[PBE+D3(BJ)] Sb2Te3 (No. 62): harmonic mean of the directional hole effective masses = 1.282 m_e; vs measured: Sb2Te3 (R-3m): hole mass 0.34 m_e (lower valence band, pocket principal axis m2)
[GGA-PBE] wurtzite CdS (P63mc) (remark: without LO-TO splitting): highest optical phonon frequency at Γ = 280 cm-1; vs measured: CdS (F-43m): highest zone-centre phonon 246 cm⁻¹ (film, 4.1 nm, 100 K, in situ resonant Raman)
[r²SCAN] NiIrSi2 (No. 31), +2.25% shear, axes [100] and [001]: average DOS within approximately ±0.2 eV of the Fermi level = 0.157 states/eV per atom, energy relative to the unstrained structure = 2.591 meV/atom, shear stress σs = 2.772 GPa
[PBE+D2] Nb3AsP2 (Cm), Cm order with 42% unlike pairs: average DOS within approximately ±0.4 eV of the Fermi level = 0.296 states/eV per atom
[GGA-PBE] AlTi4N5 (No. 166): density = 5.096 g/cm³, mean nearest-neighbour distance = 2.085 Å, length of lattice vector a = 2.978 Å, c = 36.73 Å, Ti-site bond length averaged over the 6 nearest neighbours = 2.124 Å
[GGA-PBE] ordered TiPtGe0.5Si0.5 (No. 160): harmonic mean of the directional hole effective masses = 0.702 m_e
[rigid-ion Morse (force field)] orthorhombic perovskite AlScO3: energy difference ΔE with respect to the R3 phase = 4.85 meV/atom
[GGA-PBE] cubic CsGeCl3 (Pm-3m): formation enthalpy = -1.4 eV atom⁻¹
[r²SCAN] Ge3In2O6 (No. 139): calculated band gap = 1.1 eV
[r²SCAN0] 2H-WSe2 (No. 194): calculated band gap = 2.1 eV; vs measured: band gap 1.2 eV (n-type)
[SevenNet-0 (machine-learned potential)] Ir2ThSi2 (No. 129): frequency of the lowest Γ-point optical mode (negative values denote imaginary frequencies) = 45.43 cm-1
[GGA-PBEsol] PbZrPBr, nanosheet, both in-plane lattice constants changed by +1.6%: average DOS within approximately ±0.2 eV of the Fermi level = 0.422 states/eV per atom, energy relative to the unstrained structure = 3.315 meV/atom, avg. in-plane σ2D (tension > 0) = 1.344 N/m
[GGA-PBEsol] PtS2, nanosheet, cell parameters taken from PtSe2: ionization potential = 6.2 eV
[DFT-LDA] ordered W0.5Mo0.5O3 (No. 74), -0.5% biaxial strain parallel to (100): energy relative to the unstrained structure = 1.101 meV/atom, mean biaxial stress (tension positive) = -2.663 GPa
[GGA-PBE] ordered Zr0.5Ti0.5Se2 (No. 4): formation enthalpy = -1.1 eV atom⁻¹
[PET-MAD-S 1.6 (machine-learned potential)] LiScF4 (R-3m), at 6 GPa: mean atomic volume = 10 Å3/atom
[GGA-PBEsol] Nb4HfC2N3 (No. 160), +1.6% biaxial strain in (0001), no Poisson relaxation: mean nearest-neighbour distance = 2.221 Å, d_min(N–first shell) = 2.194 Å, d_max from N to its first coordination shell = 2.291 Å
[BLYP] ordered Zr0.2Hf0.8N (No. 166): formation enthalpy = -1.7 eV atom⁻¹
[PET-OMat-S (machine-learned potential)] ordered Hf0.5Zr0.5Se2 (No. 119): mean atomic volume = 27 Å3/atom
[GGA-PBEsol] GaIn2SbN4 (No. 156): average DOS within approximately ±0.2 eV of the Fermi level = 0.228 states/eV per atom
[PET-OMat-S (machine-learned potential)] ordered PtSi0.25Ge0.75 (No. 6) (remark: without LO-TO splitting): highest optical phonon frequency at Γ = 357 cm-1
[SevenNet-0 (machine-learned potential)] AgCu2Sn (Amm2), +1% biaxial strain in the (100) plane: energy relative to the unstrained structure = 0.612 meV/atom, mean biaxial stress (tension positive) = 0.591 GPa
[revPBE] MnPt2CoB2 (Cm): average DOS within approximately ±0.2 eV of the Fermi level = 0.699 states/eV per atom, spin polarisation near the Fermi level = -28.50 %, largest single-site spin moment (m_max) = 3.067 Bohr magnetons
[DFT-LDA] SnPbS3 (No. 160): bulk elastic modulus = 46 GPa
[r²SCAN] LiGa3 (No. 221) (remark: doubtful): mean carrier speed at the Fermi energy = 13.40 10⁵ m/s
[MACE-MPA-0 (machine-learned potential)] CdNa2SiO4 (No. 20): Voigt–Reuss–Hill shear modulus = 22.77 GPa, Young's modulus E in the Hill approximation = 61.05 GPa, Poisson's ratio νH in the Hill approximation = 0.341, longitudinal wave velocity of the polycrystalline aggregate = 5.181 km s⁻¹, vt (polycrystal) = 2.546 km s⁻¹, Debye temperature (elastic) = 346.6 K
[DFT-LDA] TiN: average DOS within approximately ±0.2 eV of the Fermi level = 0.394 states/eV per atom, mean carrier speed at the Fermi energy = 7.451 10⁵ m/s
[r²SCAN+rVV10] Nb3WSTe7 (No. 6): Nb-site bond length averaged over the 8 nearest neighbours = 2.843 Å
[GGA-PBEsol] Pb2Si3C5 (No. 160): mean atomic volume = 13 Å3/atom
[r²SCAN] Li2CdPb (Fm-3m): mean atomic volume = 20 Å3/atom; vs measured: volume 18.71 Å³/atom (diffraction)
[r²SCAN] GaS, nanosheet, cell parameters taken from GaSe: electron effective mass m* = 0.20 m_e
[GGA-PBEsol] SnBaCs2I6 (No. 83): electron effective mass m* = 0.26 m_e